Computed values

HSE12s+SOC run on Y6N3S2O (space group No. 12) finished: V/N = 16.4 Å^3/atom
TPSS run on Tl3H2F (space group No. 139) (remark: doubtful: it includes the strain energy of another functional's geometry) finished: formation enthalpy = -0.23 eV per atom
PBEsol run on Sc4RhIn (space group No. 123) finished: electronic density of states near the Fermi level (within about 0.2 eV) = 1.126 states/eV per atom, spin polarisation near the Fermi level = 17.51 %, arithmetic mean of the Voigt and Reuss shear moduli = 26.13 GPa, E_VRH = 70.27 GPa, C11 = 119.7 GPa, C12 = 52.50 GPa
LDA run on Cu2In2SSe3 (space group C2) (remark: doubtful: the gap is so narrow that the bands may be crossed or inverted) finished: computed Eg = 0.02 eV; vs experiment: CuInSe1.5S0.5 (alloy, I-42d): band gap 1.1 eV (film, 295 K, optical transmission)
HSE06 run on Y6SnGeC2 (space group Fm-3m) finished: K0 = 88 GPa
optB88-vdW run on La3YAs4 (space group Cmmm) finished: electronic density of states near the Fermi level (within about 0.2 eV) = 0.086 states/eV per atom
r2SCAN run on sodium bismuth sulfide (space group No. 141) (remark: without LO-TO splitting) finished: ω_max(Γ) = 231 1/cm
BEEF-vdW run on LiSr2AgP2 (space group P-6m2) finished: arithmetic mean of the Voigt and Reuss shear moduli = 33.82 GPa, E_VRH = 82.06 GPa, C11 = 108.9 GPa, C12 = 34.56 GPa, C13 = 21.27 GPa
PET-OMAD-S (machine-learned potential) run on Ga4PAs3 (space group No. 115) finished: V/N = 22.0 Å^3/atom
r2SCAN run on In3AlSb2Te6 (space group No. 12) finished: formation enthalpy = -0.24 eV per atom
PBEsol run on NaCuHgSnSe4 (space group No. 82), under biaxial strain of -1.2% in the (110) plane finished: frequency of the lowest Γ-point optical mode (negative values denote imaginary frequencies) = 28.44 1/cm
optB88-vdW run on W2NbSb (space group No. 131) finished: electronic density of states near the Fermi level (within about 0.2 eV) = 0.535 states/eV per atom
LDA run on GaSiSb (space group P-3m1) finished: frequency of the lowest Γ-point optical mode (negative values denote imaginary frequencies) = 39.74 1/cm
HSE06 run on HfNbTa2Ge2 (space group Cmcm), at 10 GPa finished: V/N = 16.8 Å^3/atom
evGW0@r²SCAN run on Rb5LiSOTe (space group No. 99) finished: computed Eg = 2.98 eV
HSE06 run on Mg3GaN (space group Pm-3m) finished: V/N = 15.6 Å^3/atom